DFT results

When hcp Ni (P6$_{3}$/mmc) is calculated with PBEsol, the volume is 10 Å3/atom. Measurements on Ni (Fm-3m) find a volume of 10.94 Å³/atom (diffraction).
When trigonal ordered Cd$_{0.5}$Zn$_{0.5}$Se$_{0.5}$Te$_{0.5}$ (P3m1) is calculated with MACE-MPA-0 (machine-learned potential), the volume is 30 Å3/atom.
We ran rigid-ion Morse (force field) on wurtzite ZnO (P63mc) (-0.75% biaxial strain in the (0001) plane) and found that its volume is 12 Å3/atom. In experiments on unstrained ZnO (P63mc), the volume is 11.90 Å³/atom (293 K, diffraction).
We ran PET-OMAD-S (machine-learned potential) on rhombohedral ScCu$_{3}$Se$_{3}$ (R$\bar{3}$) (+3% biaxial strain parallel to (0001)) and found that its volume is 19 Å3/atom.
When wurtzite AlAs (P63mc) (+2% biaxial strain in the (0001) plane) is calculated with PBE+D3(BJ), the volume is 24 Å3/atom. Experiment gives unstrained AlAs (F-43m) a volume of 22.67 Å³/atom (diffraction).
When InGaPAs (Pm) (-3% biaxial strain in the (100) plane) is calculated with r2SCAN, the volume is 23 Å3/atom.
When hexagonal ordered Mo$_{0.5}$W$_{0.5}$S$_{2}$ (P$\bar{6}$m2) (+2% biaxial strain parallel to (0001)) is calculated with PBE+D3(BJ), the volume is 18 Å3/atom.
We ran LDA on TlAlPAs (P3m1) and found that its volume is 24 Å3/atom.
We ran r2SCAN on SnGe (P63mc) and found that its volume is 29 Å3/atom.
When hexagonal Mn$_{2}$V$_{3}$O$_{8}$ (P6$_{3}$mc) is calculated with PBE+U, the volume is 12 Å3/atom.
When InSbTe3 (Immm) is calculated with SevenNet-l3i5 (machine-learned potential), the volume is 32 Å3/atom.
We ran PBE on tetragonal MgGeO$_{3}$ (I4/mcm) (at a pressure of 5 GPa) and found that its volume is 10 Å3/atom. In the lab, MgGeO3 (C2/c) at ambient pressure shows a volume of 10.88 Å³/atom (293 K, diffraction).
When monoclinic Te (C2/m) is calculated with PBE+D3(BJ), the volume is 32 Å3/atom. Measurements on Te (P3121) find a volume of 33.94 Å³/atom (diffraction).
When rhombohedral KInS$_{2}$ (R$\bar{3}$m) is calculated with PBE, the volume is 25 Å3/atom. When KInS2 (C2/c) is measured, the volume is 27.91 Å³/atom (diffraction).
We ran GFN1-xTB (tight binding) on AlB7N8 (Imm2) (remark: doubtful: it relaxed to a cell whose proportions differ from the given one's by over 8%) and found that its volume is 11 Å3/atom.
When orthorhombic ordered Sc$_{0.4}$In$_{0.2}$Al$_{0.4}$N (Immm) is calculated with PBEsol, the volume is 10 Å3/atom.